| crystal | space group | system | method | remark | result | observed |
|---|---|---|---|---|---|---|
| Ta3Ge2Si4 | - | (001) slab, approximately 13 Å in thickness, {0001}-oriented in the parent hexagonal frame, platinum in place of the outermost silicon | SCAN | - | workfunction 4.99 eV | - |
| HfNbCP | P4/mmm | - | DFT-PBEsol | - | unit cell dimension a 3.413 Å; lattice constant c 4.859 Å; crystallographic density Dx 9.224 g cm⁻³; avg. NN distance rNN 2.413 Å; average distance d_avg from P to the 6 nearest atoms 2.419 Å | - |
| VHfO4 (001) | No. 14 | 5.1-Å-thick slab | DFT-r2SCAN | - | VBM depth below vacuum 5.04 eV | - |
| TiSi | Cmmm | Zr substituting for Ti, 1 in 16 | DFT-PBE | - | N(E) within ~0.4 eV of EF 0.628 states/eV per atom | - |
| Ag3Al | Pmmn | (100) surface, 6.9 Å film | DFT-r2SCAN | - | theoretical electronic band gap 0.00 eV | - |
| NbSSe | No. 160 | - | MS2 | - | theoretical electronic band gap 0.00 eV | - |
| Pt | Fm-3m | (110) surface, 12.6 Å film | MEAM (force field) | - | surface energy per unit area 2.19 J m-2 | Pt (Fm-3m): mean surface energy 2.28 J/m² (polycrystal) |
| Cs2SiP2 | No. 72 | - | PBE+D3(BJ) | - | theoretical electronic band gap 1.24 eV | - |
| Ti2LaKO6 | No. 123 | neutral V_{K}, 40-atom host supercell | DFT (LDA) | doubtful | net spin magnetization integrated over the cell 0.175 μ_B; maximum site-projected spin moment 0.010 μ_B | - |
| Hf2Sn2S7Te | Cm | Sb substituting for Hf, 1 in 4 | r2SCAN+rVV10 | doubtful: it includes the strain energy of another functional's geometry | substitution energy 4.37 eV | - |
| Ti4O5 | No. 87 | - | DFT-PBE | - | formation enthalpy -2.71 eV/atom | - |
| WMoS4 | R3m | neutral W vacancy, 24-atom cell, from the pure elements | DFT-PBE | doubtful: it includes the strain energy of another functional's geometry | E_f 6.19 eV | - |
| Bi2Sb2Se3Te3 (010) | No. 8 | 4.2-Å-thick slab | PBE+D3 | - | E_vac − E_CBM 3.45 eV | - |
| H4MgZnO4 | No. 12 | - | PBE+D4 | - | conduction-band effective mass 0.38 m_e | - |
| AsTe | P63/mmc | - | DFT-PBEsol | - | unit cell dimension a 3.904 Å; lattice constant c 7.561 Å; crystallographic density Dx 6.741 g cm⁻³; avg. NN distance rNN 2.941 Å; average distance d_avg from As to the 6 nearest atoms 2.941 Å | - |
| W3TaN4 | No. 5 | neutral V_{W} (site 1 of 3), 24-atom host supercell | DFT-PBE | - | N(E) within ~0.4 eV of EF 0.289 states/eV per atom | - |
| perovskite LuLaO3 | - | Cl_{O} (4-fold site), 8.33% Cl doping | DFT-HSE06 | - | theoretical largest eigenvalue gap in the neighborhood of the Fermi level 5.090 eV; theoretical energy gap between occupied and unoccupied states 0.000 eV | undoped LuLaO3 (perovskite, Pnma): optical gap 5.6 eV |
| NbZrPbBaO6 | No. 139 | - | MACE-MPA-0 (machine-learned potential) | - | formation enthalpy -2.72 eV/atom | - |
| Cu3InO2 (0001) | No. 166 | 16.2-Å-thick slab | DFT-PBEsol | - | surface energy per unit area 0.16 J m-2 | - |
| K2Sb2HfS6 (10-10) | No. 147 | 17.6-Å-thick slab | DFT-PBEsol | - | avg. NN distance rNN 2.608 Å; vertical distance between the film's topmost and bottommost nuclei 15.84 Å; shortest nearest-neighbor distance 2.409 Å | - |
| Na2Au | I4/mcm | (100) surface, 11.1 Å film | DFT-PBE | - | avg. NN distance rNN 2.947 Å; vertical distance between the film's topmost and bottommost nuclei 10.11 Å; shortest nearest-neighbor distance 2.842 Å | - |
| Al4As2PSb | No. 8 | - | DFT-PBE | - | crystallographic density Dx 3.497 g cm⁻³; avg. NN distance rNN 2.458 Å; unit cell dimension a 13.60 Å; unit cell dimension b 4.101 Å; lattice constant c 7.101 Å; lattice angle β of the conventional cell 100.0 degrees | - |
| N-phase NbNaO3 (11-20) | - | 10.8-Å-thick slab | DFT (LDA) | - | E_vac − E_CBM 4.29 eV | - |
| gamma-P3N5 (100) | - | 3.9-Å-thick slab | LAK | - | VBM depth below vacuum 5.13 eV | - |
| Co2Fe2Mn (010) | No. 44 | 5.2-Å-thick slab | DFT-PBEsol | doubtful | surface energy per unit area 3.26 J m-2 | - |
| VMo2WSe8 | No. 187 | - | PBE+D3(BJ) | - | N(E) within ~0.4 eV of EF 0.176 states/eV per atom; spin polarization near the Fermi level -21.36 %; maximum site-projected spin moment 0.811 μ_B | - |
| Ge2SSe | P21/m | sheet, 1 layer | HSE06@PBE | - | E_vac − E_CBM 3.10 eV | - |
| TiNb2C3 | No. 12 | - | DFT-PBE | - | unit cell dimension a 5.431 Å; unit cell dimension b 9.414 Å; lattice constant c 3.138 Å | - |
| Nb2Se3Te | No. 156 | with +1% equibiaxial strain applied parallel to (0001) | PBE+D3(BJ) | - | unit cell dimension a 3.507 Å; lattice constant c 12.40 Å | - |
| Ta2O5 (010) | No. 65 | 6.5-Å-thick slab | PW91 | - | theoretical electronic band gap 1.96 eV | bulk Ta2O5 (Amm2): band gap 4.0 eV (powder, diffuse reflectance) |
| Mo6W (001) | No. 12 | 5.2-Å-thick slab | DFT-PBE | - | surface energy per unit area 3.13 J m-2 | - |
| W2Mo3S3Se7 | Cm | Cl substituting for S (site 3 of 3), 1 in 6 | r2SCAN+D3(BJ)-ATM | doubtful: the moment doesn't fit the electron count, so bands are partly filled on this k-mesh | net spin magnetization integrated over the cell 0.799 μ_B; maximum site-projected spin moment 0.457 μ_B | - |